crystal, space group, functional, V/N [A^3/atom], measured
Ga2Os, Fddd, r2SCAN, 14, -
GdCa6NaF16, Cm, r2SCAN, 12, -
PdZn15Sr8O24, Pm, HSE06, 12, -
Mg3ZnO4, P4/mmm, HSE06, 9, -
CdNi4Pr, F-43m, r2SCAN, 15, -
Be5Ni4Co, R-3m, r2SCAN, 9, -
BaCaBe4N4, P4/nbm, r2SCAN, 12, -
AlInRbCsSe4, P4/nbm, r2SCAN+rVV10, 30, -
TlCd8Ag2La, R-3m, r2SCAN, 23, -
Th2Co3Ga, P63/mmc, r2SCAN, 17, -
beryllium oxide (BeO), R3m, HSE06+D3, 7, BeO (P63mc): volume = 6.90 Å³/atom (diffraction)
InCs6As3, P2_1/m, r2SCAN+rVV10, 39, volume = 39.83 Å³/atom (diffraction)
Pt10Rh23Ta7, P-6m2, PBEsol, 14, -
Sn2TlCd2Ni6, R-3m, r2SCAN, 16, -
MgCu2SiTe4, Pc, r2SCAN+rVV10, 27, -
Pd3Au7, P-6, r2SCAN, 17, -
AlB2-type titanium diboride, -, r2SCAN, 9, volume = 8.59 Å³/atom (diffraction)
AgRh2O4, P2/m, r2SCAN, 14, -
BaCo2Al9, P6/mmm, r2SCAN, 18, -
Zr2MgN3, Immm, r2SCAN, 12, -
Sn4ZrAl2O13, P2/m, HSE06, 12, -
Zr3AlGe2Te3, Pmmn, r2SCAN, 22, -
Ga2Mn2Se5, P-3m1, r2SCAN+rVV10, 23, -
Co47FeSi23B, Pm, r2SCAN, 10, -
Ca15GeSi16N32, P1, r2SCAN+rVV10, 12, -
PbBaTe2, R-3m, HSEsol, 38, -
Pd5Cs12C10, R-3, r2SCAN, 28, -
Au3Sm3Sb4, I-43d, r2SCAN+rVV10, 25, -
SnZrO3, P2_1/c, HSE06, 14, -
ScGeH3CO3, R-3, r2SCAN+D4, 13, -
CuLuSe2, Pnma, r2SCAN, 22, -
Ni4Co2Ac3B6C3, I4/mmm, PBEsol, 12, -